First-principles data

We ran r2SCAN on HgCd2S2Te (P3m1) and found that its volume is 28.6 Å³ per atom.

When InZn2Zr3 (P4/mmm) is calculated with r2SCAN+D3(BJ), the volume is 19.1 Å³ per atom.

When CrMo4 (R-3m) is calculated with r2SCAN, the volume is 14.9 Å³ per atom.

When Mo (Fddd) is calculated with TM, the volume is 15.9 Å³ per atom. Experimentally, Mo (Im-3m) has a volume of 15.59 Å³/atom (diffraction).

When Sn2WZrSe3S5 (P1) is calculated with r2SCAN, the volume is 24.9 Å³ per atom.

When Al2GaAs3 (P63mc) is calculated with PBEsol, the volume is 22.8 Å³ per atom.

When CuPt-ordered InAlP2 (R3m) (at 6 GPa) is calculated with rSCAN, the volume is 21.5 Å³ per atom.

We ran r2SCAN on Ba2LaNbO6 (C2/m) and found that its volume is 16.2 Å³ per atom. Experiment gives Ba2LaNbO6 (C2/m) a volume of 15.61 Å³/atom (300 K, diffraction).